- Ba<sub>2</sub>OsAlSe<sub>6</sub> [#225]: DFT (PBEsol) bulk elastic modulus 68 GPa
- Zn3SSeTe [P3m1], (0001) plane strained biaxially by -0.5%: DFT (PBEsol) E<sub>strained</sub> − E<sub>unstrained</sub> 0.543 meV/atom, ⟨σ<sub>∥</sub>⟩ (tension positive) -0.621 GPa
- diamond-cubic silicon [#227], external pressure of 8 GPa: DFT (PBE) mean atomic volume 18.9 Å3/atom [experiment: Si (Fd-3m) at ambient pressure: volume 20.02 Å³/atom (diffraction)]
- FeB<sub>2</sub> (iron diboride) [#62], +1% (010) biaxial strain: DFT (r2SCAN) E<sub>strained</sub> − E<sub>unstrained</sub> 3.021 meV/atom, ⟨σ<sub>∥</sub>⟩ (tension positive) 6.876 GPa
- cubic potassium hexafluorosilicate, -1.6% [001] uniaxial strain: BLYP computed energy gap 7.29 eV [experiment: unstrained K2SiF6 (Fm-3m): optical gap 9.6 eV (powder, 7.3 K, exciton peak in synchrotron VUV luminescence excitation spectrum)]
- Ga<sub>2</sub>InP<sub>3</sub> [#156], -2.25% biaxial strain parallel to (0001), zero out-of-plane strain: DFT (r2SCAN) mean nearest-neighbour (NN) spacing 2.359 Å, minimum first-shell coordination distance d<sub>min</sub> of In 2.455 Å, d<sub>max</sub> from In to its first coordination shell 2.523 Å
- Ga<sub>3</sub>AlSb<sub>4</sub> [#8], +2.4% (001) biaxial strain: MACE-MPA-0 (machine-learned potential) mean atomic volume 30.6 Å3/atom
- PtPdSi [#216]: DFT (PBEsol) a 5.664 Å, ρ<sub>calc</sub> 12.05 g cm⁻³, mean nearest-neighbour (NN) spacing 2.452 Å, minimum first-shell coordination distance d<sub>min</sub> of Pd 2.452 Å, d<sub>max</sub> from Pd to its first coordination shell 2.452 Å
- MgSnZn<sub>2</sub>O<sub>4</sub> [#156]: DFT (PBE) electron band mass 0.52 mₑ
- RbKCl<sub>2</sub> [#123], -1.6% [001] uniaxial strain: PBE+SOC computed E<sub>g</sub> (direct) 4.997 eV
- hexagonal ReB2 [P63/mmc], +2% uniaxial strain along [1-100], other dimensions held: PBEsol+SOC computed energy gap 0.00 eV
- CsCl-type sodium iodide: DFT (PBEsol) electron band mass 0.24 mₑ
- S4VW [Cm]: PBE+D3(BJ) mean atomic volume 16.7 Å3/atom
- YLuAlN<sub>3</sub> [#44], external pressure of 4 GPa: DFT (PBE) electron band mass 0.26 mₑ
- CuCo<sub>2</sub>CrO<sub>4</sub> [#12], -0.5% (001) biaxial strain: DFT-LDA DOS near E<sub>F</sub> (about ±0.2 eV) 0.282 states/eV per atom, spin polarization near E<sub>F</sub> 9.66 %, maximum local spin moment 3.364 μ_B
- CdCuAl<sub>4</sub>O<sub>8</sub> [#216], +2% (001) biaxial strain: vdW-DF DOS near E<sub>F</sub> (about ±0.4 eV) 0.242 states/eV per atom, spin polarization near E<sub>F</sub> -70.85 %, maximum local spin moment 0.582 μ_B
- rock-salt TiN [Fm-3m], +3% uniaxial strain along [001], other dimensions held: DFT (PBEsol) (remark: without LO-TO splitting) highest-frequency Γ mode without LO–TO splitting 530 cm^-1
- HfZrN<sub>2</sub> [#187], +1.6% (0001) biaxial strain: PET-OMat-S (machine-learned potential) mean atomic volume 12.2 Å3/atom
- CsCl-type rubidium chloride: DFT (PBEsol) mean atomic volume 29.4 Å3/atom [experiment: RbCl (Fm-3m): volume 35.60 Å³/atom (diffraction)]
- Mn7Rh2AgO12 [C2]: PBE+U heat of formation -1.62 eV/atom
- Sr<sub>2</sub>MnVO<sub>6</sub> [#225]: DFT (PBEsol) (remark: doubtful) ρ<sub>calc</sub> 5.745 g cm⁻³, mean nearest-neighbour (NN) spacing 2.052 Å, a 7.583 Å, average distance from the Mn site to its 6 nearest neighbors 1.895 Å
- Al<sub>2</sub>Ga<sub>2</sub>P<sub>3</sub>As [#6], -0.8% [100] uniaxial strain: DFT-LDA electron band mass 0.29 mₑ
- marcasite-type osmium diphosphide: DFT (r2SCAN) (remark: doubtful) orientationally averaged electronic relative permittivity ε<sub>r</sub>,∞ 16.17, mean long-wavelength refractive index 4.021
- K<sub>2</sub>Te (potassium telluride) [#225], -0.5% (110) biaxial strain: DFT-LDA computed energy gap 1.91 eV